Simulation summary

formula	symmetry	case	method	remark	result	observed
NaCl-type lanthanum monotelluride	-	-	DFT-PBEsol	-	bulk elastic modulus 62 GPa	bulk modulus = 60.6 GPa
Bi2CaSr6F10	I4/mmm	(105) surface	DFT (r2SCAN)	-	E_surf 0.6 J m-2	-
Nb3Cu	P4/nmm	(104) surface	DFT (r2SCAN)	-	E_surf 2.2 J m-2	-
Au3Zr	Pmmn	(010) surface	r2SCAN+rVV10	-	E_surf 1.7 J m-2	-
Ga2InLi	P4/mmm	(110) surface	DFT (r2SCAN)	-	E_surf 0.5 J m-2	-
monoclinic lanthanum tantalate	-	-	DFT (r2SCAN)	-	calculated electronic band gap 4.0 eV	-
CdCe2N2Se2	P42/nmc	-	hybrid DFT (HSE06)	-	ΔEf -1.4 eV atom⁻¹	-
LaBa2As2I	P-3m1	-	hybrid DFT (HSE06)	-	V/N 37 Å^3/atom	-
InZn2AgS4	I-4	carriers: holes	HSE06 with spin-orbit coupling where it matters, averaged at 300 K	-	HSE06 mean hole effective mass mh* 0.88 m0	-
sodium hexafluoroaluminate (Na3AlF6)	R3	(10-17) surface	DFT (r2SCAN)	-	E_surf 0.6 J m-2	-
Mo2W2Ta5B2	Cmmm	(111) surface	DFT (r2SCAN)	-	E_surf 3.2 J m-2	-
Nb5Ba2O9	P4/mmm	-	r2SCAN+rVV10	-	ΔEf -2.9 eV atom⁻¹	-
PbTlF3	Pm-3m	-	HSE06 with spin-orbit coupling	-	Eg,dir − Eg (HSE06+SOC) 0.80 eV; HSE06 band gap reduction due to spin-orbit coupling 0.46 eV	-
Cu2BeSiS4	Pmn21	-	hybrid DFT (HSE06)	-	calculated electronic band gap 2.7 eV	-
Mn3CuTe4	P-43m	-	DFT (r2SCAN)	-	V/N 30 Å^3/atom	-
Sn2Hf3Ga4O16	C2/m	-	hybrid DFT (HSE06)	-	calculated electronic band gap 4.5 eV	-
Al3Ga3Zn	R3	-	DFT (r2SCAN)	-	shear modulus μ 11 GPa; Young's modulus 32 GPa	-
ScHgCsSe3	P21/m	-	HSEsol, of the electrons alone, at long wavelengths	-	linear birefringence 0.555; refraction index 2.434	-
TlNa3F6	Pna21	-	DFT (r2SCAN)	-	magnetic moment per atom 0.0 μB per atom	-
Bi2SnTe4	R-3m	-	derived from perturbation theory for the dielectric response (r2SCAN)	-	maximum principal refractive index n_max 5.81; mean Born dynamical charge on Sn 5.86 e	-
WPb2O5	C2/m	temperature: 900, bands: hse06, carriers: electrons, doping: 19	AMSET without the carriers' screening of phonons (r2SCAN's bands fitted to HSE06's, with spin-orbit coupling)	-	AMSET-calculated electron mobility μe at 900 K 1 cm² V⁻¹ s⁻¹; second-best-axis μn at 900 K computed with AMSET 1 cm² V⁻¹ s⁻¹; relative contribution of polar optical phonons to electron scattering in the pure crystal at 900 K 95 %; Fröhlich scattering rate for electrons in the pristine material at 900 K 1156.4 per ps; μe (n = 10¹⁹ cm⁻³, 900 K, AMSET) 1 cm² V⁻¹ s⁻¹; electrical conductivity at an electron concentration of 10¹⁹ cm⁻³ and 900 K (AMSET) 2 S/cm	-
CrSi12As6	R-3	(10-11) surface	DFT (r2SCAN)	-	work function φ 4.7 eV	-
fct PtCo	-	-	DFT (r2SCAN)	-	bulk elastic modulus 230 GPa	-
VO	Cmcm	-	r2SCAN+U	-	V/N 10 Å^3/atom	VO (Fm-3m): volume = 8.57 Å³/atom (diffraction)
Ta2V4O9	P-3c1	-	r2SCAN+U with independent particles and r2SCAN+U's gap	-	polarization anisotropy of the absorption onset 0.01 eV; ε∞ (IPA) 7.90; α at λ = 589 nm 26.58 per μm; maximum theoretical power conversion efficiency (PCE) of a solar absorber layer 30 nm thick 21.0 %	-
bcc SF6	Im-3m	-	hybrid DFT (HSE06)	-	calculated electronic band gap 8.6 eV	-
In3LaS6	P21/m	-	DFT (r2SCAN)	-	phonon thermal conductivity κph in the direction where it is highest, from the Boltzmann equation with r2SCAN at room temperature 1.79 W/mK	-
PbLuBi3Si3O13	P63	temperature: 300	Boltzmann equation in r2SCAN	-	average κL at room temperature (BTE, r2SCAN) 1.38 W/mK; smallest eigenvalue of the κL tensor at room temperature (r2SCAN-BTE) 1.34 W/mK; ratio of κL in the most conductive direction to that in the least conductive at room temperature (Boltzmann transport, r²SCAN) 1.08; average frequency-normalised phonon broadening at room temperature at the r2SCAN level 3.8 %; proportion of the phonon thermal conductivity due to interband tunnelling at room temperature in r2SCAN 36 %	-
InBi	P-6m2	-	r2SCAN+rVV10	-	shear modulus μ 20 GPa; Young's modulus 52 GPa	-
AlCoZnO4	Imma	-	DFT (r2SCAN)	-	shear modulus μ 102 GPa; Young's modulus 264 GPa	-
PbPdTi	F-43m	(211) surface	DFT (r2SCAN)	may be polar	E_surf 1.4 J m-2	-
Sn2InSb	I-42d	-	r2SCAN+rVV10	-	V/N 35 Å^3/atom	-